Simulation summary

Cu5PtNi2 [I4/mmm]
functional: r2SCAN
calculated band gap E_g: 0.00 eV

C12H8AgN5O3 [C2]
functional: rVV10
mean atomic volume: 10.8 A^3/atom
experiment: volume 11.46 Å³/atom (293 K, diffraction)

CsHg2TlTe4 [I222]
functional: r2SCAN
Debye temperature Θ_D from the average sound velocity: 96.60 K

TaPt6Pb [Amm2], -0.5% biaxial strain in the (100) plane
functional: HSE06
density of states N(E) averaged over approximately E_F ± 0.4 eV: 0.367 states/eV per atom

RhAgRb2F6 [Fm-3m]
functional: PBEsol
enthalpy of formation: -2.00 eV/atom

WTi2P2 [P4/mbm], cell parameters taken from Ti2WB2
functional: PBEsol
avg. NN distance r_NN: 2.286 Å
avg. 1NN shell distance (P site): 2.217 Å

AlPdLa [C2/m]
functional: MACE-MPA-0 (machine-learned potential)
enthalpy of formation: -0.76 eV/atom

IrCo5 [P4/mmm], (001)-plane biaxial strain: -1.5%, cell clamped out of plane
functional: r2SCAN
density of states N(E) averaged over approximately E_F ± 0.2 eV: 0.852 states/eV per atom
spin polarisation near the Fermi level: -58.57 %
largest atomic spin magnetic moment: 1.977 μB